MoTa2VC3 (R3m) | DFT (PBEsol) | mean atomic volume: 11.2 Å³ per atom
BaCoCu2O4 (P4/mmm) | r2SCAN meta-GGA | mean atomic volume: 14.8 Å³ per atom
Rb2KTlI4 (P2/m) | r2SCAN meta-GGA | mean atomic volume: 47.4 Å³ per atom
Cd3Zn2Se2Te3 (R3m) | r2SCAN meta-GGA | mean atomic volume: 29.9 Å³ per atom
AgCu2PS4 (I-42m) | r2SCAN meta-GGA | mean atomic volume: 18.4 Å³ per atom
Pb4S2SeTe (I-4m2), pressure: 0.5 GPa | HSE06 hybrid DFT | mean atomic volume: 29.2 Å³ per atom
VFe2Ga (Fm-3m) | DFT (PBEsol) | mean atomic volume: 11.2 Å³ per atom
BaLaN (P4/nmm) | r2SCAN meta-GGA | mean atomic volume: 32.4 Å³ per atom
In2GaN3 (P-3m1), -0.75% [0001] uniaxial strain | DFT (PBEsol) | mean atomic volume: 11.5 Å³ per atom
Cs2H2SSe (Pm) | DFT-LDA | mean atomic volume: 28.6 Å³ per atom
HfMo2N2 (Immm) | PET-MAD-S 1.6 (machine-learned potential) | mean atomic volume: 12.0 Å³ per atom
Cd2HgSeTe2 (Imm2) | HSE06 hybrid DFT | mean atomic volume: 33.2 Å³ per atom
SrRu2GaAs (I4mm) | vdW-DF-cx | mean atomic volume: 19.1 Å³ per atom
Hg4SiGe3 (R3m) | DFT (PBEsol) | mean atomic volume: 25.5 Å³ per atom
Sr2GaNbO6 (I4/m) | r2SCAN meta-GGA | mean atomic volume: 12.3 Å³ per atom
GaAl2N3 (P4/nmm) | PET-OMat-S+D3(BJ) (machine-learned potential) | mean atomic volume: 8.7 Å³ per atom
BaGe3Si (I4mm) | SCAN | mean atomic volume: 23.6 Å³ per atom
Li4Co (I4/m) | BEEF-vdW | mean atomic volume: 15.2 Å³ per atom
CsYSe2 (P-3m1) | DFT (PBEsol) | mean atomic volume: 31.5 Å³ per atom
CdHgSe2 (I-42d) | r2SCAN meta-GGA | mean atomic volume: 29.2 Å³ per atom
AgHBrI (Pm) | MS0 | mean atomic volume: 31.4 Å³ per atom
In5As4Sb (I-4) | DFT-LDA | mean atomic volume: 28.8 Å³ per atom
Heusler MnCo2Ge, +0.8% [111] uniaxial strain | DFT (PBEsol) | mean atomic volume: 11.3 Å³ per atom
BeHgGe2P4 (I-4) | r2SCAN meta-GGA | mean atomic volume: 19.8 Å³ per atom
CaRuO4 (I41/a), -0.5% biaxial strain parallel to (001) | DFT (PBEsol) | mean atomic volume: 12.6 Å³ per atom
Ca4Zr3PbO12 (Im-3m) | WC | mean atomic volume: 13.9 Å³ per atom
SnGe (P-6m2), -0.75% uniaxial strain along [0001] | r2SCAN meta-GGA | mean atomic volume: 28.6 Å³ per atom
Hf2V2CN2 (Imm2) | HSE06 hybrid DFT | mean atomic volume: 11.6 Å³ per atom
Cs2KCu3As2 (R-3m) | TM | mean atomic volume: 27.7 Å³ per atom
Sn3Ge2 (Imm2), pressure: 1 GPa | DFT (PBEsol) | mean atomic volume: 29.3 Å³ per atom
Ag2CS3 (P21/m) | DFT (PBEsol) | mean atomic volume: 20.0 Å³ per atom
Cs2AgNbSe4 (Fddd) | rev-vdW-DF2 | mean atomic volume: 35.6 Å³ per atom; vs measured: volume = 34.89 Å³/atom (diffraction)